{"compound": "LiBaLuF6 (lithium barium lutetium fluoride)", "space_group": "No. 149", "method": "HSE06", "calculated band gap [eV]": 8.83}
{"compound": "BaCoIO6", "space_group": "No. 149", "method": "HSE06", "calculated band gap [eV]": 4.14}
{"compound": "AsBiO3", "space_group": "No. 33", "method": "PBEsol", "calculated band gap [eV]": 2.81}
{"compound": "Sr2Mg14Cd3 intermetallic", "space_group": "No. 166", "method": "r²SCAN", "calculated band gap [eV]": 0.00}
{"compound": "AsPS3", "space_group": "No. 160", "method": "HSE06", "calculated band gap [eV]": 1.13}
{"compound": "KAlF4 (potassium aluminum fluoride)", "space_group": "No. 63", "method": "r2SCAN+rVV10", "calculated band gap [eV]": 7.95}
{"compound": "Ag4Tl3 intermetallic", "space_group": "No. 166", "method": "r²SCAN", "calculated band gap [eV]": 0.00}
{"compound": "B2GeO5", "space_group": "No. 154", "method": "HSE06", "calculated band gap [eV]": 7.07}
{"compound": "Ba2NdSbO6", "space_group": "R-3", "method": "HSE06", "remark": "4f levels left out", "calculated band gap [eV]": 5.73}
{"compound": "NaLiZnS2 (sodium lithium zinc sulfide)", "space_group": "No. 156", "method": "HSE06", "calculated band gap [eV]": 3.07, "lab value": "NaLiZnS2 (alloy, P-3m1): band gap 3.41 eV (UV-Vis transmission)"}
{"compound": "C4O4Zn", "space_group": "No. 82", "method": "DD-r2SCANH with spin-orbit coupling", "calculated band gap [eV]": 5.34}
{"compound": "Cs2ZrI6", "space_group": "P-3m1", "method": "HSE06", "calculated band gap [eV]": 2.61}